Computed values

At the PBE level, barium calcium uranium oxide (Ba2CaUO6) (space group P21/c) shows a calculated minimum direct energy gap of 2.23 eV.
At the HSE06 level, α-Mg3Bi2 (space group P-3m1) shows a calculated minimum direct energy gap of 0.31 eV.
At the HSEsol level, cesium yttrium cadmium selenide (CsYCdSe3) (space group Cmcm) shows a calculated minimum direct energy gap of 3.07 eV, a density of 5.13 g/cm³ and an energy relative to competing phases of -5 meV/atom. When it is measured, the optical gap is 2.54 eV (for light along the 11.1 Å axis, at an unstated temperature, by optical absorption, on a single crystal) and the density is 5.114 g/cm³ (orthorhombic, 153 K, calculated from X-ray cell).
At the HSEsol level, thallium telluride (Tl2Te3) (space group C2/c) shows a calculated minimum direct energy gap of 1.03 eV, a density of 8.12 g/cm³ and an energy relative to competing phases of -6 meV/atom. As measured, it has a band gap of 0.7 eV (single crystal, conductivity and Hall effect). As measured, Tl2Te3 (monoclinic, Cc) has a density of 7.988 g/cm³ (X-ray density, X-ray diffraction).
At the r2SCANh level, BeAl2SeS3 (space group Pmn21) shows a calculated minimum direct energy gap of 3.43 eV and a density of 2.88 g/cm³.
According to r2SCAN, SmPO4 (space group P6222) (remark: 4f levels left out) has a calculated minimum direct energy gap of 6.05 eV.
According to HSE06, Pb2MgCdO6 (space group R3) has a calculated minimum direct energy gap of 1.79 eV.
At the HSE06 level, calcium indium arsenide (CaIn2As2) (space group P63/mmc) shows a calculated minimum direct energy gap of 0.57 eV.
According to r2SCAN, RhAsTe (space group P213) has a calculated minimum direct energy gap of 1.07 eV.
At the HSE06 level, CsYMgTe2S (space group Cmcm) shows a calculated minimum direct energy gap of 2.59 eV.
According to HSE06, rubidium mercury selenide (Rb2HgSe2) (space group Ibam) has a calculated minimum direct energy gap of 2.23 eV.
At the HSE06 level, MgAl2H8 (space group C2/m) shows a calculated minimum direct energy gap of 4.20 eV.